Simulation summary

AgAuB2C2 in P-3m1, trigonal, -2% biaxial strain in the (0001) plane / rev-vdW-DF2 / lattice constant a 2.701 Å / unit-cell parameter c 10.31 Å / density ρ 8.934 g/cc / nearest-neighbor distance averaged over all atoms 1.939 Å / shortest Au nearest-neighbour distance 2.701 Å / maximum distance from Au to its first-shell neighbors 2.701 Å
elemental sulfur (S) in Pm-3m, cubic, at 4.5 GPa / LAK (remark: doubtful: it includes the strain energy of another functional's geometry) / enthalpy relative to the P3221 phase 640.8 meV atom⁻¹
LiAuO in Fddd / HSE06@PBE / calculated band gap 1.37 eV
MoSe2, sheet, on the lattice of MoS2 / revPBE+SOC / E_vac − E_CBM 3.65 eV
In2AsAlN4 in I-42m, tetragonal / GGA-PBE / ΔH_f 0.04 eV/atom
Zr2GeSiO8 in I-4, tetragonal / rigid-ion Morse (force field) / atomic volume 10.2 Å3/atom
KTe2O6 in Fd-3m, cubic / GGA-PBE / lattice constant a 10.50 Å / density ρ 4.474 g/cc / nearest-neighbor distance averaged over all atoms 2.133 Å
wurtzite magnesium selenide in P6_3mc, hexagonal, +1.5% biaxial strain in the (11-20) plane / MACE-MPA-0 (machine-learned potential) / atomic volume 27.6 Å3/atom
dihafnium nitride (Hf2N) in P4_2/mnm, tetragonal / GGA-PBE / lattice constant a 5.343 Å / unit-cell parameter c 3.254 Å / density ρ 13.26 g/cc / nearest-neighbor distance averaged over all atoms 2.232 Å / shortest N nearest-neighbour distance 2.232 Å / maximum distance from N to its first-shell neighbors 2.244 Å
GaAl2P3 in Cm, monoclinic / GFN1-xTB (tight binding) / ΔE vs. Imm2 order 1.884 meV atom⁻¹
delafossite CuRhO2 in R-3m / GGA-PBE / hole conductivity effective mass (directional harmonic mean) 2.101 m0
TmFe2Co4Al6 in Immm, orthorhombic / GGA-PBE / atomic volume 13.6 Å3/atom
ZrSnS4 in P-3m1 / GW (G0W0 from LDA) / calculated band gap 1.63 eV
caesium hydrogen sulphate (CsHSO4) in P2_1/c, monoclinic / HSE06@PBE / calculated direct gap E_g,dir 7.567 eV
body-centered cubic wolfram / GGA-PBE / elastic constant C44 145.3 GPa / Poisson's ratio (Voigt–Reuss–Hill average) 0.288 / aggregate compressional wave velocity V_P 5.162 km s⁻¹ / speed of sound (shear waves, polycrystal) 2.815 km s⁻¹ / Debye temperature (elastic) 370.0 K [measured: C44 = 151.4 GPa (bcc, single crystal, 298 K), Poisson's ratio = 0.28 (wire), longitudinal speed of sound = 5410 m/s, transverse speed of sound = 2887 m/s (293 K, annealed), Debye temperature = 315 K (bcc, calorimetric)]
Au9HgSn2 in C2, +1% biaxial strain in the (001) plane / GGA-PBE / density of electronic states g(E) within roughly 0.4 eV on either side of the Fermi level 0.303 states/eV per atom / mean in-plane stress (negative in compression) 0.796 GPa
rutile-type iron difluoride, +2% biaxial strain in the (001) plane / PBE+D2 / calculated band gap 0.37 eV
PbSc2TiO6 in R32, at 6 GPa / r²SCAN / atomic volume 12.3 Å3/atom
Mn2SeTe in R3m, spins alternating (10-10) planes / HSEsol / calculated band gap 2.08 eV [measured: Mn2SeTe (alloy, P63mc): band gap = 2.7 eV (film, UV-visible optical transmission)]
K2SbNbO6 in P4/mmm, tetragonal, at 20 GPa / HSE06@PBE / calculated direct gap E_g,dir 4.219 eV
Zr2CN in C2/m, -0.8% uniaxial strain along [010] / DFT-LDA / calculated band gap 0.00 eV
SnGe in P63/mmc / PET-MAD-S 1.6 (machine-learned potential) (remark: doubtful: it relaxed to a cell whose proportions differ from the given one's by over 8%) / E − E(I-4m2) 43.85 meV atom⁻¹
CdMn2GeO5 in P4/nmm, tetragonal / r²SCAN / calculated gap between occupied and unoccupied bands at the sampled k-points (may overestimate the band gap, reported as 0 below 0.1 eV) 0.87 eV
Ta5NbN3 in Cm, monoclinic, +2% biaxial strain in the (001) plane / PET-MAD-S 1.6 (machine-learned potential) / E(ε) − E(0) 9.424 meV atom⁻¹ / mean in-plane stress (negative in compression) 5.568 GPa
CsMgBi in P4/nmm, tetragonal / r²SCAN / B_0 17 GPa
Ni3TeP3Cl3 in R3, rhombohedral / PBE+D3(BJ) / density of electronic states g(E) within roughly 0.2 eV on either side of the Fermi level 0.647 states/eV per atom
In2Ga2P3As in R3m, rhombohedral, +1.5% biaxial strain in the (0001) plane / GFN1-xTB (tight binding) / atomic volume 24.8 Å3/atom
ordered Zr0.5Hf0.5O2 in P-4m2, tetragonal, +1% biaxial strain in the (001) plane / GW (G0W0 from PBEsol) / calculated direct gap E_g,dir 5.872 eV
HfZr2N3 in P2/m / GGA-PBEsol / density of electronic states g(E) within roughly 0.4 eV on either side of the Fermi level 0.320 states/eV per atom
layered alpha-lithium aluminium oxide, +1.5% biaxial strain in the (0001) plane, other dimensions held / r²SCAN+D3(BJ) / average electron effective mass 0.50 m0
berndtite (stannic sulfide) in P-3m1, trigonal, +1.6% biaxial strain in the (0001) plane / PBE+D3(BJ) / atomic volume 22.9 Å3/atom
SnGe6Pb in P3m1, trigonal, +2.25% biaxial strain in the (0001) plane / DFT-LDA / density of electronic states g(E) within roughly 0.2 eV on either side of the Fermi level 0.109 states/eV per atom / mean in-plane stress (negative in compression) 2.531 GPa